formula & space group & case & functional & remark & computed energy gap [eV] & measured \\
\hline
WTeSe & - & sheet, +2.25% biaxial strain in its plane & GLLB-SC & - & 1.62 & - \\
tungsten diselenide & - & 2D form & PBE & - & 1.68 & - \\
MnP-type FeAs & Pnma & - & AM05 & not the ground state & 0.00 & band gap = 0 eV (metallic, no gap) \\
tetragonal Li$_2$CdSiSe$_4$ & I$\bar{4}$, no. 82 & (001) biaxial strain, ε = +1.2% & PBEsol & - & 2.32 & - \\
orthorhombic Si$_2$GeO$_6$ & C222, no. 21 & +2% biaxial (001) strain at constant perpendicular cell length & HSE06@PBE & - & 6.39 & - \\
tetragonal LiBiCr$_4$O$_8$ & I$\bar{4}$m2, no. 119 & - & PW91 & - & 1.30 & - \\
tetragonal BST50 & P4/mmm, no. 123 & - & SCAN & - & 2.16 & BaSrTi2O6 (alloy, Pm-3m): band gap = 3.46 eV (film, optical absorption edge) \\
Cu3Au-type TaIr$_3$ & - & (001) biaxial strain, ε = +1.5% & SCAN & - & 0.00 & - \\
hexagonal silicon dioxide & P6$_2$22, no. 180 & P = 4 GPa & PBEsol & - & 5.66 & SiO2 (phase not stated) at ambient pressure: band gap = 8.95 eV \\
rhombohedral LiGdSe$_2$ & R$\bar{3}$m, no. 166 & - & HSE06 & - & 1.80 & - \\
orthorhombic CaCuOS & Pmmm, no. 47 & - & rSCAN & - & 0.00 & - \\
monoclinic CrPtS$_4$ & P2/m, no. 10 & (100) biaxial strain, ε = +2% & vdW-DF-cx & - & 0.00 & - \\
Cd2ZnS2Se & Imm2 & - & PW91 & - & 1.15 & - \\
tetragonal AgLi$_3$H$_8$N$_4$ & I$\bar{4}$, no. 82 & +3% biaxial (001) strain at constant perpendicular cell length & revTPSS & - & 1.86 & - \\
matlockite (PbFCl) & P4/nmm & at 1 GPa & HSE06@PBE & - & 4.45 & PbFCl (P4/nmm) at ambient pressure: band gap = 5.2 eV (single crystal, reflection spectroscopy) \\
orthorhombic Al$_3$As$_2$Sb & Imm2, no. 44 & under uniaxial strain of +0.8% in the [100] direction & PBE & - & 1.09 & - \\
monoclinic Ga$_4$ISe$_2$S & Cm, no. 8 & - & PBE & - & 0.00 & - \\
trigonal ScLuO$_3$ & P3m1, no. 156 & P = 10 GPa & PW91 & - & 3.70 & - \\
orthorhombic Ba$_3$ZrTi$_2$O$_9$ & Pmm2, no. 25 & P = 8 GPa & PBE & - & 2.19 & - \\
monoclinic In$_2$Al$_2$As$_2$SbP & Pm, no. 6 & +2% biaxial (100) strain at constant perpendicular cell length & HSE06 & - & 0.87 & - \\
Sb2Se3 & Pnma & +2% biaxial strain in the (100) plane, other dimensions held & PBE0@PBE & - & 1.92 & unstrained Sb2Se3 (Pnma): band gap = 1.2 eV (300 K) \\
tetragonal Mg$_2$ZrSnO$_6$ & I4/m, no. 87 & - & PBE0@PBE & - & 4.49 & - \\
scheelite lanthanum niobate & - & - & r2SCAN & - & 4.68 & LaNbO4 (monoclinic fergusonite, C2/c): band gap = 4.35 eV (powder, UV-vis diffuse reflectance) \\
hexagonal Ag$_2$CuNbO$_4$ & P$\bar{6}$m2, no. 187 & in the Na$_2$CuNbO$_4$ lattice & PBEsol & - & 0.00 & - \\
GaSbSeTe2 & - & sheet & PBEsol & doubtful: the gap is so narrow that the bands may be crossed or inverted & 0.08 & - \\
trigonal CdHgSTe & P3m1, no. 156 & (0001) biaxial strain, ε = +1% & r2SCAN+rVV10 & - & 0.00 & - \\
iridarsenite (iridium diarsenide) & P2$_1$/c, no. 14 & - & HSE06@PBE & - & 1.46 & optical gap = 1.0 eV (298 K, approximate) \\
MoSSe & P63mc & - & TASK & doubtful: the k-points may have missed a band edge, or a crossing of bands & 0.95 & MoSSe (P3m1): band gap = 1.96 eV (film, 1 layer, 13 K, scanning tunnelling spectroscopy) \\
CrB-type calcium monosilicide & - & - & SCAN & - & 0.00 & - \\
Cu2AlGaO4 & P-3m1 & at 3 GPa & HSEsol & - & 2.96 & CuAl0.5Ga0.5O2 (alloy, R-3m) at ambient pressure: band gap = 2.84 eV (optical absorption) \\
monoclinic antimony(III) telluride & C2/c, no. 15 & - & HSEsol & doubtful: the run may have ended in a false, metastable or unconverged electronic or spin state & 0.00 & Sb2Te3 (tetradymite, R-3m): band gap = 0.3 eV (298 K) \\
perovskite-type rubidium niobate & Amm2, no. 38 & - & optB88-vdW & - & 2.22 & - \\